{"formula": "Pb₆STe₅", "sg": "P1̄", "xc": "DFT (LDA)", "calculated widest band gap in the vicinity of the Fermi level [eV]": 0.698, "calculated energy separation between the highest filled and lowest empty states [eV]": 0.698}
{"formula": "Fe₂AgAl₃", "sg": "P4/mmm", "xc": "MACE-MPA-0 (machine-learned potential)", "remark": "without LO-TO splitting", "highest-frequency Γ mode without LO–TO splitting [cm⁻¹]": 308}
{"formula": "Cs₄SrCaMg₂Bi₄", "sg": "I4̄2m", "xc": "PBEsol+D3", "hole conductivity effective mass (directional harmonic mean) [m_e]": 0.733}
{"formula": "Na₂NiH₄", "sg": "I4/mmm", "xc": "PBEsol+DMFT", "largest long-lived d-shell local moment in the paramagnetic state [μ_B]": 0.107, "largest instantaneous d-shell moment m_inst [μ_B]": 0.971}
{"formula": "Mg₄La₂PtAg", "sg": "Amm2", "case": "(010) surface, slab thickness = 4.4 Å", "xc": "DFT-r2SCAN", "calculated energy band gap [eV]": 0.00}
{"formula": "2H-WS₂", "sg": "P6₃/mmc", "xc": "optPBE-vdW", "volume [Å³/atom]": 18.9, "experimental value": "volume = 17.68 Å³/atom (diffraction)"}
{"formula": "Hf₂W₂C₃Si", "sg": "P6₃/mmc", "case": "Nb replacing W, doped with 8.33% niobium", "xc": "LAK", "near-Fermi-level density of states (DOS, window half-width ≈ 0.4 eV) [states/eV per atom]": 0.329}
{"formula": "TiSn₄Se₁₀", "sg": "C2/m", "case": "2D sheet, 2L", "xc": "DFT-r2SCAN", "calculated lowest direct bandgap [eV]": 0.806}
{"formula": "BaSrGeO₄", "sg": "P2₁/m", "case": "La replacing Ba, doped with 12.5% lanthanum", "xc": "DFT-PBEsol", "calculated widest band gap in the vicinity of the Fermi level [eV]": 3.634, "calculated energy separation between the highest filled and lowest empty states [eV]": 0.000}
{"formula": "Pt₂B", "sg": "Pnnm", "case": "(010) surface, slab thickness = 11.2 Å", "xc": "DFT-PBEsol", "electron work function [eV]": 5.17}
{"formula": "Bi₂Te₂O", "sg": "C2/m", "xc": "SCAN+rVV10", "volume [Å³/atom]": 27.6}
{"formula": "Ca3N2", "sg": "R-3c", "case": "Bi substituting for Ca, 1 in 18", "xc": "DFT-PBEsol", "remark": "doubtful", "calculated widest band gap in the vicinity of the Fermi level [eV]": 0.299, "experimental value": "undoped Ca3N2 (α, anti-bixbyite, Ia-3): band gap = 1.55 eV"}
{"formula": "NiZn₆", "sg": "Cmcm", "case": "Cd replacing Zn (next to 2 Ni and 7 Zn), on 1 of 24 sublattice sites", "xc": "DFT-HSE06", "substitution energy E_sub [eV]": 0.14}
{"formula": "MgCd₆Se₆Te", "sg": "R3m", "case": "neutral Cd vacancy (site 6 of 6), 42 atoms/cell", "xc": "SCAN", "calculated widest band gap in the vicinity of the Fermi level [eV]": 0.839, "calculated energy separation between the highest filled and lowest empty states [eV]": 0.000}
{"formula": "Pd₄AuIn₃", "sg": "P4/mmm", "case": "neutral Au on the In site (site 2 of 3), 32-atom supercell, referenced to the pure elements", "xc": "r²SCAN+SOC", "remark": "doubtful: it includes the strain energy of another functional's geometry", "energy of formation [eV]": 0.73}
{"formula": "Y₆AlSb₂", "sg": "P6̄2m", "xc": "DFT-PBEsol", "C33 [GPa]": 72.85, "C44 [GPa]": 40.90, "Hill-averaged Poisson ratio": 0.292, "longitudinal sound velocity vl (polycrystalline) [km/s]": 4.312, "shear sound speed (polycrystalline) [km/s]": 2.338, "Debye temperature from elastic constants [K]": 258.2}